SnInAg9Sb in #99
functional: PBE
length of lattice vector a: 4.237 Å
cell parameter along the c axis: 12.97 Å
crystallographic density Dx: 9.453 g/cm³
avg. NN distance rNN: 2.995 Å

rock-salt VC in Fm-3m
functional: PW91+SOC
N(E) within ~0.2 eV of EF: 0.536 states/eV per atom
average electron speed at the Fermi level: 4.865 10⁵ m/s

In3Sr2As3 in #99
functional: PBEsol
remark: doubtful
N(E) within ~0.2 eV of EF: 0.272 states/eV per atom

Ni3Pt3Fe2 in #99
functional: PET-OMat-S (machine-learned potential)
isotropic shear modulus μ (Hill approximation): 90.24 GPa
Young's modulus (Voigt–Reuss–Hill average): 224.3 GPa
C11: 239.0 GPa
C12: 109.5 GPa
C13: 104.7 GPa
C33: 199.0 GPa

HfWSe4 in #187
functional: optB88-vdW
lowest optical phonon frequency at Γ (imaginary shown as negative): 17.74 1/cm

La3Al in Pm-3m, on the lattice of La3In
functional: PBE
remark: without LO-TO splitting
top zone-centre optical mode: 125 1/cm

Co2RuSi6 in #164
functional: LDA
mean atomic volume: 12.9 Å^3/atom

PtSrSb in #187, (0001) in-plane biaxial strain of +1.5%
functional: r²SCAN
N(E) within ~0.2 eV of EF: 0.462 states/eV per atom
average electron speed at the Fermi level: 6.485 10⁵ m/s
average in-plane stress (tensile positive): 2.860 GPa

LiCS2 in #14
functional: LDA
formation energy from the elements: -0.48 eV atom⁻¹

rock salt yttrium arsenide in #225
functional: PBE
mean atomic volume: 24.7 Å^3/atom
measured: volume = 24.21 Å³/atom (diffraction)

Al2Ga2InSb5 in #44, (100) in-plane biaxial strain of +1%
functional: PBE+D3(BJ)
calculated electronic band gap: 0.21 eV

Ru4NbTa2Ti in #65
functional: SCAN
N(E) within ~0.2 eV of EF: 0.854 states/eV per atom